First-principles data

Cu6FeGeS8 in F-43m / DFT-PBEsol / atomic volume: 17.4 Å3/atom
S3 Se3 Sn2 V1 in P3m1 / PBE+D3(BJ) / atomic volume: 21.9 Å3/atom
Au1 Fe1 H6 K2 in P4/mmm / DFT-PBEsol (remark: without LO-TO splitting) / highest optical phonon frequency at Γ: 1595 cm^-1
S1 Se1 Sn5 Te3 in I4mm, (110) biaxial strain, ε = +3% / AM05 / calculated minimum direct band gap: 0.228 eV
MnNiAl in P63/mmc, +2% uniaxial strain along [1-100], other dimensions held / revPBE / density of states N(E) averaged over approximately E_F ± 0.2 eV: 0.651 states/eV per atom / spin polarisation near the Fermi level: -41.41 % / largest local magnetic moment (spin contribution): 3.050 μB
Fe1 Ge2 Mn1 in P21, under uniaxial strain of +1.6% in the [100] direction, other dimensions fixed / DFT-PBE / ⟨d_NN⟩: 2.398 Å / minimum first-shell distance around Mn: 2.424 Å / maximum distance from Mn to its first-shell neighbors: 2.931 Å
zinc-blende mercury selenide in F-43m, (111) biaxial strain, ε = +2.4% / DFT-PBE / lowest optical-branch frequency at the BZ center (negative for an imaginary mode): 98.08 cm^-1
Cd1 O6 Si2 Zn1 in R3, (0001) biaxial strain, ε = +4.5% / DFT-r2SCAN / electron effective mass: 0.30 m0
C1 Hf1 N1 Ta1 in R3m / LAK / density of states N(E) averaged over approximately E_F ± 0.2 eV: 0.269 states/eV per atom / Fermi-surface average of v_F: 8.421 10⁵ m/s
ordered Mg0.5Zn0.5O in P3m1 / revPBE / calculated minimum direct band gap: 1.905 eV [observed: Mg0.5Zn0.5O (alloy, P63mc): band gap 4.5 eV (film)]
rock-salt cesium bromide, (001) biaxial strain, ε = -3% / PBEsol+D3(BJ) / atomic volume: 41.2 Å3/atom
Al2 Ba3 Si2 in Immm, (010) biaxial strain, ε = +3% / PBE+D3 / calculated energy band gap: 0.00 eV